Computed values

Experimentally, BiTeCl (P63mc) has a formation enthalpy of -165.2 kJ/mol, or -0.5709 eV/atom (298 K, from decomposition vapour pressure data). Within RPBE, BiTeCl (P63mc) is found to have a formation energy of -0.62 eV/atom.

In the lab, UO2 (Fm-3m) shows a volume of 13.63 Å³/atom (diffraction). fluorite UO2 was studied in PBE0, where its volume equals 13.6 Å³/atom.

Within r2SCAN+D4, WB4 (P63/mmc) is found to have a lattice constant a of 2.942 Å and a lattice constant c of 10.936 Å.

Experiment gives Ni3Sn4 (C2/m) a = 12.214, b = 4.06, c = 5.219 Å (diffraction, on the paper's own axes). Ni3Sn4 (C2/m) was studied in revPBE, where its lattice constant a equals 12.383 Å, its lattice constant b equals 4.127 Å, its lattice constant c equals 5.308 Å and its cell angle β equals 105.04 degrees.

Within r2SCAN+D4, Heusler Ni2TiIn is found to have a spin moment of Ni of 0.00 μB and a spin moment of Ti of 0.00 μB.

Ba3MgSb2O9 (P63/mmc) was studied in LDA (remark: of the electrons alone, at long wavelengths), where its refractive index equals 2.01 and its birefringence equals 0.0292.

As measured, Mg3Bi2 (P-3m1) has a formation enthalpy of -36.5 kcal/mol. alpha-Mg3Bi2 (P-3m1) was studied in r2SCAN+rVV10, corrected for spin-orbit coupling, where its formation energy equals -0.28 eV/atom.

Measurements on CaWO4 (I41/a) find a static permittivity of 10 (ceramic, microwave frequency, sintered 1150 C). tetragonal CaWO4 was studied in revPBE, where its static dielectric constant equals 12.4.

In the lab, Cr5Si3 (I4/mcm) shows a formation enthalpy of -280 kJ/mol (298 K). W5Si3-type Cr5Si3 was studied in BEEF-vdW, with its ensemble's spread, where its formation energy equals -0.28 eV/atom.

Experiment gives NaBePO4 (P21/c) a volume of 10.74 Å³/atom (diffraction). Within BLYP, beryllonite (NaBePO4) is found to have a volume of 11.4 Å³/atom.

As measured, AlO(OH) (Pmn21) has a bulk modulus of 162.9 GPa (single crystal, Brillouin scattering). AlO(OH) (Pmn21) was studied in r²SCAN, where its bulk modulus equals 172 GPa.

CsDyZnTe3 (Cmcm) was studied in r2SCANh, where its formation energy equals -1.37 eV/atom.

Within RPBE, franklinite (ZnFe2O4) is found to have a highest phonon at Γ with LO-TO splitting of 578 cm⁻¹.

Measurements on Tl2SnS3 (C2/m) find a band gap of 1.44 eV (monoclinic). Tl2SnS3 (C2/m) (at the r2SCAN+rVV10 geometry) was studied in HSE06 with spin-orbit coupling, where its calculated least direct gap equals 1.45 eV.

Experiment gives RuAl (Pm-3m) a shear modulus of 106 GPa (polycrystal, experimental column of Table 8), a Young's modulus of 267 GPa and a Poisson's ratio of 0.28 (polycrystal, experimental column of Table 8). Within optB88-vdW, B2 RuAl is found to have an isotropic shear modulus of 102 GPa, an isotropic Young's modulus of 263 GPa, an isotropic Poisson's ratio of 0.286, an elastic constant C11 of 317 GPa, an elastic constant C12 of 149 GPa and an elastic constant C13 of 149 GPa.

infinite-layer LaNiO2 was studied in r2SCAN+rVV10, where its elastic constant C33 equals 265 GPa, its elastic constant C44 equals 50.6 GPa and its elastic constant C66 equals 91.1 GPa.

In the lab, Ni3Si (Pm-3m) shows a = 3.5 Å (L1_2). Within BLYP, Ni3Si (Pm-3m) is found to have a lattice constant a of 3.563 Å.

Rh2FeSn (I4/mmm) was studied in rev-vdW-DF2, where its volume equals 14.9 Å³/atom.

Experiment gives MnF2 (P42/mnm) a volume of 13.10 Å³/atom (diffraction). Within PBE+U, rutile MnF2 is found to have a volume of 13.9 Å³/atom.

Experiment gives BiO(IO3) (Pca21) a = 5.658, b = 11.039, c = 5.748 Å (296 K, diffraction, on the paper's own axes). Within PBEsol, BiO(IO3) (Pca21) is found to have a lattice constant a of 5.596 Å, a lattice constant b of 11.028 Å and a lattice constant c of 5.685 Å.

Within r2SCAN+rVV10, pyrite-type MnTe2 is found to have a cohesive energy of 3.23 eV per atom.

When LiYF4 (I41/a) is measured, the volume is 11.93 Å³/atom (diffraction). Within vdW-DF2, scheelite LiYF4 is found to have a volume of 12.6 Å³/atom.

Experimentally, GdB6 (Pm-3m) has an ordered moment of 6.9 μB (for Gd, by neutron diffraction). GdB6 (Pm-3m) was studied in rev-vdW-DF2, where its spin moment of Gd equals 6.77 μB.

Experimentally, P4S3 (Pnma) has a volume of 24.29 Å³/atom (diffraction). Within RPBE, α-P4S3 (Pnma) (remark: it relaxed far from the starting structure) is found to have a volume of 47.6 Å³/atom.